With SevenNet-l3i5 (machine-learned potential), we obtain for Co2RuNi2Al5 in P4mm (-3% uniaxial strain along [001]) an average volume per atom of 12.2 A^3/atom.

Calculations on AlAs2Ga7Sb6 in #6 (+2.4% biaxial strain in the (001) plane) with PET-OMAD-S+D3(BJ) (machine-learned potential) yield an average volume per atom of 26.7 A^3/atom.

Calculations on N3W2Zr2 in #12 with HSE06 hybrid DFT yield an average volume per atom of 12.2 A^3/atom.

With HSE06 hybrid DFT, we obtain for VAu2 in Cmcm (-4.5% uniaxial strain along [100]) (remark: doubtful) an average volume per atom of 16.8 A^3/atom. In experiments on unstrained VAu2 (Cmcm), the volume is 15.93 Å³/atom (diffraction).

Calculations on Ag2CoSc3 in #65 (+2.4% biaxial strain in the (001) plane) with PET-OMat-S (machine-learned potential) yield an average volume per atom of 18.9 A^3/atom.

With r2SCAN meta-GGA, we obtain for Na3Ag3As2 in R-3m (+1.2% uniaxial strain along [1-100]) an average volume per atom of 23.2 A^3/atom.

Calculations on CoHfSi in #62 (-2% biaxial strain in the (010) plane) with DFT (PBEsol) yield an average volume per atom of 13.7 A^3/atom.

Calculations on GeRe in #198 with r2SCAN meta-GGA yield an average volume per atom of 14.7 A^3/atom.

With HSE06+D3, we obtain for HfS8SnTi2 in #156 an average volume per atom of 21.6 A^3/atom.

Calculations on NbNiSi in Pnma with BEEF-vdW yield an average volume per atom of 13.7 A^3/atom.

With r2SCAN meta-GGA, we obtain for CdMg4S4Te in #87 an average volume per atom of 19.9 A^3/atom.

With DFT (PBEsol), we obtain for CoNiPd4 in Amm2 an average volume per atom of 13.4 A^3/atom.